Task: estimate the DFT (PBEsol) result for wurtzite aluminum nitride (at 10 GPa).
Answer: bulk modulus B0 240 GPa
In experiments on AlN (wurtzite, P63mc) at ambient pressure, the bulk modulus is 220 GPa.

Task: estimate the PET-OMAD-S (machine-learned potential) result for AlB2-type scandium diboride (at 15 GPa).
Answer: bulk modulus B0 234 GPa
In experiments on ScB2 (P6/mmm), the bulk modulus is 196 GPa (powder, high-pressure X-ray diffraction).

Q: What does PBE+D3 give for RbO2 (space group I4/mmm)?
A: The bulk modulus B0 is 18 GPa.

Task: estimate the DFT (PBEsol) result for TaMo2Pt (space group P4_2/mmc, No. 131).
Answer: bulk modulus B0 272 GPa

Q: What does DFT (PBEsol) give for B8P7N (space group P3m1, No. 156)?
A: The bulk modulus B0 is 182 GPa.

Q: What does DFT (PBEsol) give for half-Heusler lithium zinc nitride?
A: The bulk modulus B0 is 127 GPa.

Q: What does PET-OMAD-S (machine-learned potential) give for InGaAsP3 (space group P3m1)?
A: The bulk modulus B0 is 62 GPa.

Task: estimate the DFT (PBEsol) result for Al4P3N (space group R3m, No. 160).
Answer: bulk modulus B0 98 GPa

Q: What does DFT (PBEsol) give for zincblende zinc selenide (+2% uniaxial strain along [111])?
A: The bulk modulus B0 is 63 GPa.
Experiment gives unstrained ZnSe (zincblende, F-43m) a bulk modulus of 62 GPa (ultrasonic).

Q: What does DFT (PBEsol) give for WMo3N4 (space group P-6m2, No. 187)?
A: The bulk modulus B0 is 384 GPa.

Task: estimate the DFT (PBEsol) result for TaV (space group Pm-3m).
Answer: bulk modulus B0 201 GPa

Task: estimate the DFT (PBEsol) result for simple cubic bismuth.
Answer: bulk modulus B0 54 GPa
Measurements on Bi (I, R-3m) find a bulk modulus of 31.5 GPa.

Q: What does DFT (LDA) give for AlWMoNi (space group F-43m)?
A: The bulk modulus B0 is 240 GPa.

Task: estimate the DFT (PBEsol) result for WSiC2 (space group P-4m2, No. 115).
Answer: bulk modulus B0 223 GPa

Task: estimate the DFT (PBE) result for B3 zinc oxide.
Answer: bulk modulus B0 130 GPa
Experiment gives ZnO (wurtzite (B4), P63mc) a bulk modulus of 144 GPa (ultrasonic pulse technique).

Task: estimate the PET-OMAD-S (machine-learned potential) result for Cs2PdC2 (space group P-3m1, No. 164).
Answer: bulk modulus B0 32 GPa

Q: What does DFT (PBEsol) give for TiSiO4 (titanium orthosilicate) (space group Cmmm, No. 65)?
A: The bulk modulus B0 is 258 GPa.

Task: estimate the DFT (PBEsol) result for Ag2CuSn (space group I-4m2, No. 119).
Answer: bulk modulus B0 107 GPa

Task: estimate the PET-OMAD-S (machine-learned potential) result for In2PN (space group R3m, No. 160).
Answer: bulk modulus B0 85 GPa

Task: estimate the DFT (LDA) result for Mo3Ag (space group Pm-3m).
Answer: bulk modulus B0 260 GPa

Task: estimate the DFT (PBEsol) result for MgZnSSe (space group P3m1, No. 156) (-1.5% biaxial strain in the (0001) plane).
Answer: bulk modulus B0 65 GPa

Q: What does DFT (PBEsol) give for NbZr2CN2 (space group I4mm, No. 107)?
A: The bulk modulus B0 is 274 GPa.

Q: What does DFT (PBEsol) give for cubic perovskite sodium zinc fluoride?
A: The bulk modulus B0 is 82 GPa.
In experiments on NaZnF3 (Pnma), the bulk modulus is 64.98 GPa (powder, synchrotron X-ray diffraction in a diamond anvil cell).

Task: estimate the PET-OMAD-S (machine-learned potential) result for bcc sodium (at 6 GPa).
Answer: bulk modulus B0 25 GPa
Experiment gives Na (bcc, Im-3m) at ambient pressure a bulk modulus of 6.61 GPa (single crystal, from stiffness constants).

Q: What does DFT (PBEsol) give for W (tungsten) (space group Im-3m, No. 229)?
A: The bulk modulus B0 is 326 GPa.
Measurements on W (Im-3m) find a bulk modulus of 310 GPa (bcc, 298 K).

Task: estimate the MACE-MPA-0 (machine-learned potential) result for InGaSb2 (space group P4/mmm, No. 123).
Answer: bulk modulus B0 48 GPa

Task: estimate the DFT (PBEsol) result for AlB2-type lutetium diboride (space group P6/mmm, No. 191).
Answer: bulk modulus B0 188 GPa

Task: estimate the PET-OMAD-S (machine-learned potential) result for SnGe4Pb (space group I-4m2, No. 119).
Answer: bulk modulus B0 49 GPa

Q: What does DFT (PBEsol) give for ScAlN2 (space group P4/mmm, No. 123)?
A: The bulk modulus B0 is 227 GPa.

Q: What does PET-OMAD-S (machine-learned potential) give for TaPd2 (space group Immm)?
A: The bulk modulus B0 is 216 GPa.

Q: What does PET-OMAD-S (machine-learned potential) give for sinoite (disilicon dinitride oxide) (at 4 GPa)?
A: The bulk modulus B0 is 128 GPa.

Task: estimate the AM05 result for CsK2P (space group Fm-3m, No. 225).
Answer: bulk modulus B0 17 GPa